DFT (r2SCAN) predicts that CuAu-I ordered InGaAs2 has a calculated bandgap of 0.3 eV. As measured, Ga0.5In0.5As (alloy, F-43m) has a band gap of 0.75 eV.
B3LYP gives B3 AgCl a calculated bandgap of 2.6 eV. In the lab, AgCl (Fm-3m) shows a band gap of 3.25 eV.
PW91 predicts that ScNbMo2Fe2 (Imm2, #44) (+1% uniaxial strain along [010]) has a calculated bandgap of 0.0 eV.
hybrid DFT (HSE06) gives Sb2S3 (R-3m, #166) (+2.4% biaxial strain in the (0001) plane) a calculated bandgap of 0.5 eV. As measured, unstrained Sb2S3 (orthorhombic) has a band gap of 1.7 eV (0 K, approximate).
rVV10 gives GaN (P-6m2, #187) a calculated bandgap of 1.0 eV. When GaN (P63mc) is measured, the band gap is 3.4 eV (bulk).
PBE0@PBE predicts that Li4Cl3Br (C2/m) (-1.2% biaxial strain in the (010) plane) has a calculated bandgap of 7.8 eV.
HSE06@PBE gives hexagonal ZnTe (P63mc, #186) a calculated bandgap of 2.3 eV. Measurements on ZnTe (P63mc) find a band gap of 2.3 eV (nanostructure, micro-photoluminescence of single nanowires at room temperature).
DFT (LDA) gives R-phase BiFeO3 (+2.25% biaxial strain in the (0001) plane) a calculated bandgap of 0.7 eV.
DFT (PBE) predicts that VCuO2 (P63/mmc, #194) (at 3 GPa) has a calculated bandgap of 0.0 eV.
HSE06@PBE predicts that GaAl3O6 (R-3, #148) (on the lattice of InAl3O6) has a calculated bandgap of 5.5 eV. Experimentally, GaAl3O6 (alloy, R-3c) has a band gap of 7.88 eV (film, XPS energy-loss onset).
DFT (LDA) predicts that AsGa2AlN4 (P-4m2, #115) (at 6 GPa) has a calculated bandgap of 0.0 eV.
DFT (PBEsol) predicts that GaAlO3 (R-3, #148) has a calculated bandgap of 4.0 eV. In experiments on GaAlO3 (alloy, R-3c), the band gap is 6.45 eV (film, XPS energy-loss onset).
DFT (PBE) predicts that Sr2TiPbO6 (Amm2, #38) has a calculated bandgap of 0.9 eV.
GW (G₀W₀@PBE) gives Ca3P2 (P-3m1) (+2% uniaxial strain along [11-20]) a calculated bandgap of 1.6 eV.
HSE06@PBE predicts that Cs2RbAsBr6 (Fm-3m, #225) has a calculated bandgap of 3.7 eV.
DFT (r2SCAN) gives ReMoO6 (P4mm, #99) (+2% uniaxial strain along [100]) a calculated bandgap of 0.0 eV.
HSE06@PBE gives InGa2P3 (I-4m2) (+2.25% biaxial strain in the (110) plane, other dimensions held) a calculated bandgap of 1.7 eV.
HSE06@PBE gives a two-dimensional (2D) nanosheet of PbS a calculated bandgap of 2.3 eV.
PBE0@PBE predicts that TaNO (C2/m) has a calculated bandgap of 4.2 eV. Experiment gives it an optical gap of 2.15 eV (roughly, at an unstated temperature).
hybrid DFT (HSE06) predicts that Zn2SSe (P3m1, #156) (+2% biaxial strain in the (0001) plane) has a calculated bandgap of 2.4 eV.
hybrid DFT (HSE06) gives cubic WO3 a calculated bandgap of 1.6 eV. As measured, WO3 (P21/c) has a band gap of 2.8 eV (approximate).
HSE06@PBE predicts that KHF2 (I4/mcm, #140) (+1.2% biaxial strain in the (110) plane) has a calculated bandgap of 9.7 eV.
WC predicts that MgBi2TiO6 (R-3, #148) (-3% biaxial strain in the (0001) plane) has a calculated bandgap of 2.4 eV.
DFT (PBEsol) gives Pb2GaVO6 (P4/mmm, #123) a calculated bandgap of 0.0 eV.